DFT results

tetragonal MgHfNi2 in P4/mmm, no. 123
functional: r²SCAN
volume: 15 Å³ per atom

rhombohedral As
functional: r²SCAN+rVV10
field gradient Vzz (As): -6.71 ×10²¹ V/m²
field gradient's asymmetry (As): 0.00
quadrupole coupling size (As): 50.5 MHz
highest NQR line (As): 25.2 MHz
observed: quadrupole coupling = 45.444 MHz (for As, for ⁷⁵As, at 298 K, by nuclear quadrupole resonance, on a polycrystal), NQR frequency = 22.72 MHz (for As, for ⁷⁵As, at room temperature, by pulsed nuclear quadrupole resonance, on a powder)

monoclinic C3HI2NS in P21/c, no. 14
functional: r²SCAN+rVV10
field gradient Vzz (H): 2.87 ×10²¹ V/m²
field gradient's asymmetry (H): 0.09
quadrupole coupling size (H): 0.198 MHz
highest NQR line (H): 0.153 MHz
field gradient Vzz (N): -7.46 ×10²¹ V/m²
field gradient's asymmetry (N): 0.05

orthorhombic La3Ir2Pt2Si4 in Immm, no. 71
functional: r²SCAN
volume: 20 Å³ per atom